FeSi-type manganese monosilicide, +1% uniaxial strain along [110]
functional: PBE
density of states within about 0.2 eV of the Fermi level: 0.607 states/eV per atom
spin polarisation near the Fermi level: -55.18 %
largest spin moment on one atom: 1.042 μB
energy relative to the unstrained cell: 1.119 meV/atom
uniaxial stress, positive in tension: 3.358 GPa
measured: unstrained MnSi (cubic B20, P213): ordered moment = 0.4 μB (for Mn, 0 K)

fcc chromium
functional: PBE
density of states within about 0.2 eV of the Fermi level: 1.846 states/eV per atom
mean Fermi velocity: 3.144 10⁵ m/s

RhCu₂ in P-3m1, trigonal, on the lattice of RhCo2
functional: r2SCAN+rVV10
density of states within about 0.2 eV of the Fermi level: 0.721 states/eV per atom
mean Fermi velocity: 4.251 10⁵ m/s

CoCuMo2 in P4/mmm, on the lattice of CoCuAl2
functional: LDA
density of states within about 0.2 eV of the Fermi level: 1.380 states/eV per atom
mean Fermi velocity: 2.746 10⁵ m/s
largest spin moment on one atom: 0.000 μB